crystal; symmetry; system; theory; remark; result; experiment
AlF3Nb; Pm-3m; -; RPA@r²SCAN; -; E_f -1.55 eV/atom; -
As4BaGa2MgSr; Cm; -; mBEEF; doubtful: it includes the strain energy of another functional's geometry; E_f -0.79 eV/atom; -
MgHg2Zn2Te5; R3m; R3m order with 29% unlike pairs; DFT (r2SCAN); -; relative energy taking the R3m atomic ordering with 43% unlike-species pairs as zero 0.199 meV atom⁻¹; -
CuMgSe2; P-6m2; -; DFT (LDA); -; calculated bandgap energy 0.00 eV; -
O; I4/mmm; P = 4 GPa, initial symmetry Fmmm; rev-vdW-DF2; doubtful: the cell's symmetry or starting geometry may have kept it from a lower structure; "mean density of states in a window of roughly ±0.2 eV centred on E_F 0.380 states/eV per atom; average Fermi velocity 5.655 10⁵ m/s; enthalpy difference with respect to the I4/mmm structure 0.030 meV atom⁻¹"; -
ordered Sc2Al0.5In0.5Si2; P4/m; -; DFT (r2SCAN); -; mean atomic volume 18.0 Å3/atom; -
LiCo2SbSe4; I-42m; -1.5% biaxial strain in the (001) plane; MVS; -; mean density of states in a window of roughly ±0.2 eV centred on E_F 0.876 states/eV per atom; -
CoSe5Ta; Cmcm; +1.5% strain applied along the [100] axis; HISS; -; mean density of states in a window of roughly ±0.4 eV centred on E_F 0.320 states/eV per atom; -
AlIr6Zn5; Immm; -2% strain applied along the [100] axis; DFT (r2SCAN); -; "mean density of states in a window of roughly ±0.4 eV centred on E_F 0.652 states/eV per atom; strain-induced change in total energy 4.834 meV atom⁻¹; uniaxial normal stress (compression negative) -5.658 GPa"; -
Ta3NbO5; Cm; -; vdW-DF-cx; doubtful: it includes the strain energy of another functional's geometry; E_f -2.16 eV/atom; -
CH7N7O4; Pc; -1% equibiaxial strain in (001); rVV10; doubtful; direction-averaged hole mass m_h (harmonic mean) 4.145 m₀; -
1T-HfSe2; -; -; HSE06+D3(BJ); -; calculated bandgap energy 0.77 eV; band gap = 1.22 eV (CdI2-type layered hexagonal, single crystal, 300 K, optical absorption)
LiAg2SbCl6; R3; -; hybrid DFT (HSE06); doubtful: it includes the strain energy of another functional's geometry; E_f -0.94 eV/atom; -
YZrSbO6; P-31c; -; DFT (LDA); -; m_e* 0.63 m₀; -
AlSTe; P21/c; -; DFT-PBEsol; -; "reflectance at 589 nm 82.53 %; real part of the complex refractive index at 589 nm 0.434; k (589 nm) 2.807; real part of the complex refractive index at 193 nm 2.098; k (193 nm) 2.527"; -
KN2V; Fd-3m; -; DFT (r2SCAN); -; mean atomic volume 17.3 Å3/atom; -
Ca2Ga2O5; Ima2; +2.4% strain applied along the [010] axis; DFT (r2SCAN); -; "length of lattice vector a 14.44 Å; lattice parameter b 5.723 Å; lattice parameter c 5.353 Å; calculated density 4.498 g cm⁻³; avg. NN distance r_NN 1.988 Å; shortest Ga–neighbor distance in the first coordination shell 1.827 Å"; -
VSSe; Cm; -; PBEsol+DMFT; -; calculated bandgap energy 0.00 eV; -
AgBa2KSb2; P-6m2; -; mTASK; -; mean density of states in a window of roughly ±0.4 eV centred on E_F 0.166 states/eV per atom; -
ordered Cd0.375Hg0.625O; P1; pressurized to 8 GPa; GW (G0W0 from r²SCAN); -; calculated smallest valence-to-conduction band gap at the same k-point 1.439 eV; -
Pb3Se2Te; P2/m; -; DFT (r2SCAN); -; E_f -0.60 eV/atom; -
Ti3S5Se; R3; -; DFT (LDA); -; mean density of states in a window of roughly ±0.2 eV centred on E_F 0.202 states/eV per atom; -
Ge7C; Pmm2; +3% biaxial strain in the (010) plane; DFT (r2SCAN); -; mean atomic volume 20.7 Å3/atom; -
Sn3SSe5; Cm; -; r²SCAN+D3(BJ); doubtful; m_e* 0.34 m₀; -
Ge2IrNiSi2; R-3m; -; DFT (r2SCAN); -; E_f -0.24 eV/atom; -
Al2GeSe; I-42d; at 4 GPa; PET-OMAD-S (machine-learned potential); -; "elastic stiffness constant C44 35.92 GPa; Voigt-Reuss-Hill Poisson ratio ν_VRH 0.336; longitudinal wave velocity of the polycrystalline aggregate 5.417 km/s; v_t (polycrystal) 2.694 km/s; Debye temperature from elastic wave velocities 319.9 K"; -
CrMoN4Ru2; P3m1; -; MACE-MPA-0 (machine-learned potential); -; lowest zone-center optical phonon frequency (negative if imaginary) -54.34 cm⁻¹; -
Pb4SeTe4Zn; R3m; -; AM05; -; m_e* 0.66 m₀; -
LaNiSb; P63/mmc; +2.4% biaxial strain in the (10-10) plane; DFT (r2SCAN); -; "lattice parameter c 8.724 Å; calculated density 7.263 g cm⁻³; avg. NN distance r_NN 2.759 Å; shortest Sb–neighbor distance in the first coordination shell 2.533 Å; longest Sb–neighbour distance in the first coordination sphere 2.544 Å; strain component in the direction normal to (10-10) -2.457 %"; unstrained LaNiSb (P63/mmc): a = 4.406, c = 8.396 Å (X-ray powder diffraction)
WSi2; Pnma; -; DFT (r2SCAN); -; mean atomic volume 14.1 Å3/atom; WSi2 (I4/mmm): volume = 13.48 Å³/atom (diffraction)
Al4CO4; Cmc21; -; DD-RSH-CAM; -; calculated bandgap energy 6.56 eV; -
CuIrSc2; Fm-3m; -; optB86b-vdW; -; "mean density of states in a window of roughly ±0.2 eV centred on E_F 0.600 states/eV per atom; average Fermi velocity 4.780 10⁵ m/s; polycrystalline shear modulus in the Voigt-Reuss-Hill approximation 48.56 GPa; isotropic Young's modulus in the Voigt–Reuss–Hill (VRH) scheme 130.0 GPa; elastic stiffness constant C11 176.8 GPa; elastic stiffness constant C12 112.4 GPa"; -